HSE06@PBE gives a 2D slab of As2Se3 (+0.8% biaxial strain in its plane) a theoretical minimum direct band gap of 2.471 eV.
PBE gives zinc blende SiC (-3% biaxial strain in the (001) plane) a total energy per atom referenced to zero strain of 26.75 meV atom⁻¹ and a mean in-plane stress σ_∥ (positive = tensile) of -14.19 GPa.
HSE06@PBE predicts that Sr2AlTaO6 in P4/mmm has a theoretical bandgap energy of 2.96 eV.
r2SCAN predicts that CSi3 in P3m1, no. 156 has a DOS within ~0.2 eV of E_F of 0.220 states/eV per atom and a Fermi-surface average of v_F of 5.591 10⁵ m/s.
LDA+U gives SnO2 in P3221, no. 154 a CBM effective mass of 0.22 m0. When SnO2 (rutile, P42/mnm) is measured, the electron mass is 0.24 m_e.
SevenNet-0 (machine-learned potential) gives ZnLaYO4 in I4mm, no. 107 a lowest optical phonon frequency at Γ (imaginary shown as negative) of -135.6 1/cm.
rev-vdW-DF2 gives Ge2SbGaTe5 in P3m1 (+0.8% biaxial strain in the (0001) plane) a DOS within ~0.2 eV of E_F of 0.278 states/eV per atom, a total energy per atom referenced to zero strain of 0.658 meV atom⁻¹ and a mean in-plane stress σ_∥ (positive = tensile) of 0.512 GPa.
PBE gives ordered Sc0.5In0.5N in P4/mmm, no. 123 (+1% uniaxial strain along [001]) a theoretical bandgap energy of 0.72 eV.
PBE predicts that Mg2TiSiO6 in R3, no. 146 has a theoretical bandgap energy of 3.38 eV.
PBEsol gives CsLiZnF4 in P4/mmm (at 4 GPa) a theoretical minimum direct band gap of 5.378 eV.
PBE gives CsAuBr3 in C2/m, no. 12 (remark: doubtful) a theoretical minimum direct band gap of 0.662 eV. In experiments on CsAuBr3 (distorted perovskite, I4/mmm), the optical gap is 1.6 eV (optical reflectivity).
PET-OMat-S (machine-learned potential) predicts that Y2Ag2MgSn in P3m1 has a formation energy of -0.38 eV atom⁻¹.
PBEsol gives ordered In0.5Al1.5O3 in Cm, no. 8 (-0.8% biaxial strain in the (001) plane) a unit-cell edge length a of 10.96 Å, a b of 2.946 Å, a unit-cell parameter c of 6.378 Å, a mass per unit volume of 4.879 g/cm^3, a mean NN distance of 1.870 Å and a shortest center-to-vertex distance in the In coordination polyhedron of 2.011 Å.
LDA predicts that MoRu2Al in Fm-3m, no. 225 (on the lattice of MoCo2Al) has a second-order elastic constant C44 of 196.8 GPa, a ν_VRH of 0.343, a v_L (polycrystal) of 7.905 km/s, an isotropic aggregate V_S of 3.865 km/s and a θ_D from elastic constants of 565.6 K.
PBEsol predicts that Ga2AlN3 in Immm, no. 71 (-1% uniaxial strain along [100]) has a theoretical minimum direct band gap of 1.440 eV. Measurements on Ga2AlN3 (alloy, P63mc) find a band gap of 4.09 eV (film, photoluminescence peak).
LAK gives NaBiTi2O6 in P4mm (remark: doubtful: it includes the strain energy of another functional's geometry) a formation energy of -2.71 eV atom⁻¹.